First-principles data

HSE06+D3 predicts that a freestanding sheet of NiO2 (nickel dioxide) (2L, parallel, top-layer O over bottom-layer Ni) has an electron affinity (EA) of 6.80 eV.

DFT-HSE06 predicts that Y4C2SeS (R3m) (m/n superlattice, m = 1, n = 1) has an enthalpy of formation of -1.36 eV atom⁻¹.

PBEsol+SOC gives GdYIn2Al4 (P4/mmm) (m/n superlattice, m = 1, n = 1) a magnetization M of 0.86 μ_B/atom.

DFT-PBEsol predicts that YInN (P3m1) (m/n superlattice, m = 4, n = 4) has a N(E) within ~0.4 eV of E_F of 0.501 states/eV per atom.

DFT-PBEsol gives Au3GaTe4 (I-42m) an enthalpy of formation of -0.07 eV atom⁻¹.

SevenNet-l3i5 (machine-learned potential) predicts that HfFe4Zn (F-43m) has a bulk modulus B of 168 GPa.

DFT-HSE06 gives Ti2TaNbBi2 (P21/m) (m/n superlattice, m = 2, n = 2) a mean atomic volume of 19.4 Å³ per atom.

DFT-HSE06 gives Ga2B2P3Sb (P3m1) a calculated E_gap of 0.00 eV.

DFT-r2SCAN predicts that RbAlS2 (Ama2) has an effective mass of electrons of 0.39 m₀.

DFT-r2SCAN predicts that beta-cobalt has a N(E) within ~0.4 eV of E_F of 0.776 states/eV per atom, a spin polarisation in the vicinity of the Fermi level of -68.13 % and a maximum spin magnetic moment on a single atom of 1.922 μ_B. When Co (cubic close-packed (fcc), nanocrystalline, Fm-3m) is measured, the ordered moment is 1.8 μB (film, 21.6 nm, for Co, 300 K, SQUID magnetometry).

DFT-PBEsol predicts that AgAuIn4 (P-6m2) (m/n superlattice, m = 1, n = 1) has a N(E) within ~0.4 eV of E_F of 0.339 states/eV per atom and a highest Γ-point phonon frequency of the simulation cell of 155.6 cm^-1.

DFT-r2SCAN gives ZrPt2Ga (P63/mmc) a mean atomic volume of 17.2 Å³ per atom.

WC predicts that NaBC (P63/mmc) has a mean atomic volume of 9.5 Å³ per atom.

DFT-PBEsol predicts that Y4CdAuZn2 (P2/m) (m/n superlattice, m = 2, n = 2) has a mean atomic volume of 22.7 Å³ per atom.

DFT-r2SCAN gives Cu4NiAg (Amm2) a mean atomic volume of 12.3 Å³ per atom.

DFT-r2SCAN predicts that SrLaAu4Sn4 (P4/nmm) (m/n superlattice, m = 2, n = 2) has a mean atomic volume of 24.9 Å³ per atom.